DFT results

Calculations on LaTh2GaAs2 [Imm2] with r2SCAN meta-GGA yield an E<sub>f</sub> of -1.3 eV/atom.
With r2SCAN meta-GGA, we obtain for CaAcSi<sub>2</sub> [#59] an E<sub>f</sub> of -0.6 eV/atom.
Calculations on Sc<sub>4</sub>O<sub>4</sub>SeS [#164] with r2SCAN+rVV10 yield an E<sub>f</sub> of -3.3 eV/atom.
With HSE06+D3, we obtain for InTcO<sub>4</sub>(TeO<sub>3</sub>) [#147] an E<sub>f</sub> of -1.3 eV/atom.
With DFT (PBE), we obtain for Ba<sub>3</sub>Ca<sub>2</sub>ThSi<sub>3</sub> [#129] an E<sub>f</sub> of -0.4 eV/atom.
Calculations on Ac<sub>2</sub>MgThO<sub>6</sub> [#123] with r2SCAN meta-GGA yield an E<sub>f</sub> of -3.5 eV/atom.
Calculations on Y<sub>2</sub>Tc [#140] with DFT (PBE) yield an E<sub>f</sub> of 0.0 eV/atom.
With HSE06+D3, we obtain for rosiaite (lead metaantimonate) an E<sub>f</sub> of -1.4 eV/atom.
Calculations on Pb<sub>2</sub>CdO<sub>2</sub>Cl<sub>2</sub> [#12] with r2SCAN+rVV10 yield an E<sub>f</sub> of -1.4 eV/atom.
With r2SCAN meta-GGA, we obtain for KTlCO3 [C2/c] an E<sub>f</sub> of -1.6 eV/atom.
With r2SCAN meta-GGA, we obtain for Y<sub>5</sub>I [#164] an E<sub>f</sub> of -0.3 eV/atom.
Calculations on delafossite YbAgO<sub>2</sub> with r2SCAN meta-GGA yield an E<sub>f</sub> of -2.2 eV/atom.
Calculations on D022 VNi<sub>3</sub> [#139] with r2SCAN meta-GGA yield an E<sub>f</sub> of -0.2 eV/atom.
With r2SCAN+rVV10, we obtain for BeCN<sub>2</sub> [#26] an E<sub>f</sub> of -0.6 eV/atom.
With DFT (PBE), we obtain for MoAlB [#63] an E<sub>f</sub> of -0.1 eV/atom. Measurements on it find a formation enthalpy of -132 kJ/mol, or -0.456 eV/atom (layered orthorhombic MoAlB, ceramic, 298 K, thermal analysis and calorimetry with literature data for MoB and Al).
With HSE06+D3, we obtain for Sc<sub>16</sub>Sn<sub>4</sub>O<sub>19</sub>F<sub>18</sub> [#1] (non-spin-polarized) an E<sub>f</sub> of -3.6 eV/atom.
Calculations on half-Heusler LiMgP with r2SCAN+rVV10 yield an E<sub>f</sub> of -0.9 eV/atom.
Calculations on LuPd2Sn [Fm-3m] with r2SCAN meta-GGA yield an E<sub>f</sub> of -0.9 eV/atom.
With HSE06+D3, we obtain for Na<sub>2</sub>PbHg<sub>3</sub>Cl<sub>12</sub> [#10] an E<sub>f</sub> of -1.1 eV/atom.
With r2SCAN meta-GGA, we obtain for SD-Li<sub>2</sub>PO<sub>2</sub>N an E<sub>f</sub> of -2.1 eV/atom.
With r2SCAN+rVV10, we obtain for Cd(NH3)2I2 [Imma] an E<sub>f</sub> of -0.5 eV/atom. Experimentally, Cd(NH3)2I2 (phase not stated) has a formation enthalpy of -433 kJ/mol, or -0.408 eV/atom (single crystal).
Calculations on hexagonal PrRh6Ge4 [P-6m2, hexagonal] with r2SCAN meta-GGA yield an E<sub>f</sub> of -0.8 eV/atom.
With r2SCAN meta-GGA, we obtain for Ta<sub>3</sub>VB<sub>8</sub> [#191] an E<sub>f</sub> of -0.7 eV/atom.
Calculations on PbGe<sub>13</sub>O<sub>28</sub> [#65] with r2SCAN+rVV10 yield an E<sub>f</sub> of -1.8 eV/atom.